First-principles data

MgSnPbBr$_6$ [P312], at p = 8 GPa by PBEsol -> length of lattice vector a 6.651 angstrom, length of lattice vector c 6.173 angstrom, density 5.825 g/cm^3, average nearest-neighbor distance 2.611 angstrom
CdZn$_2$P$_2$ [P$\bar{4}$2m] by PBEsol -> formation enthalpy 0.09 eV/atom
Heusler MnCo$_2$Ge by PBE -> net magnetization 1.25 μB per atom [lab value: saturation moment per atom = 1.23 μB (Heusler)]
wurtzite GaAs, (0001) plane strained biaxially by +1.5% by GFN1-xTB (tight binding) -> cell volume per atom 24.6 A^3/atom [lab value: unstrained GaAs (F-43m): volume = 22.59 Å³/atom (diffraction)]
VCo$_2$Pb [Fm$\bar{3}$m] by PBE -> net magnetization 0.75 μB per atom
ordered CuIn$_{0.5}$Ga$_{0.5}$Te$_2$ [I$\bar{4}$], -1.5% uniaxial strain parallel to [001] by PBEsol -> length of lattice vector a 6.112 angstrom, length of lattice vector c 11.99 angstrom, density 6.094 g/cm^3, average nearest-neighbor distance 2.586 angstrom, shortest center-to-vertex distance in the Te coordination polyhedron 2.537 angstrom, distance from Te to its farthest first-shell neighbor 2.792 angstrom
ordered In$_{0.8}$Ga$_{0.2}$P [Imm2], uniaxial [001] strain of -3.6%, laterally clamped by r2SCAN -> theoretical band gap 1.31 eV [lab value: unstrained In0.8Ga0.2P (alloy, F-43m): band gap = 1.54 eV (single crystal, 300 K, direct, absorption)]
TiTaFe$_2$ [Fm$\bar{3}$m] by PBEsol -> length of lattice vector a 5.946 angstrom, density 10.76 g/cm^3, average nearest-neighbor distance 2.575 angstrom
YAlN$_2$ [R$\bar{3}$m] by PBE -> harmonic average of the effective mass of holes over crystal directions 0.442 m_e, shear modulus (VRH average) 86.80 GPa, aggregate Young's modulus Y (VRH) 225.3 GPa, elastic tensor component C$_{11}$ 328.1 GPa, elastic tensor component C$_{12}$ 133.7 GPa
L12 NbZn$_3$ [Pm$\bar{3}$m] by PET-OMat-S (machine-learned potential) -> cell volume per atom 15.3 A^3/atom [lab value: volume = 15.22 Å³/atom (diffraction)]
Mn$_3$GaN [Pm$\bar{3}$m] by PBEsol -> formation enthalpy -0.42 eV/atom
1T-CoTe$_2$ by rev-vdW-DF2 -> wavenumber of the lowest-lying optical phonon at the Brillouin zone centre (negative if imaginary) 109.9 cm^-1